K2FeP2O6 (space group C2/m); r²SCAN+U shifted to the HSE06 gap; long-wavelength refractive index: 1.71; electronic dielectric constant: 2.92; n at 589 nm: 1.73; Δn (long-wavelength limit): 0.008; Δn at 589 nm: 0.006; Abbe number (νd): 50
C3Cr4Ga3Ti2 (space group C2/c, monoclinic); r2SCAN; maximum ρλ over the transport axes: 83.1 ×10⁻¹⁶ Ω m²
silver sulfide (Ag2S) (space group Cmcm, orthorhombic); r2SCAN; cell volume per atom: 20.4 Å³ per atom [measured: Ag2S (P21/c): volume 17.97 Å³/atom (diffraction)]
CuRhO3 (space group Cmmm); r²SCAN+U; Rh-site Vzz: 5.83 ×10²¹ V/m²; Rh quadrupolar asymmetry parameter ηQ: 0.26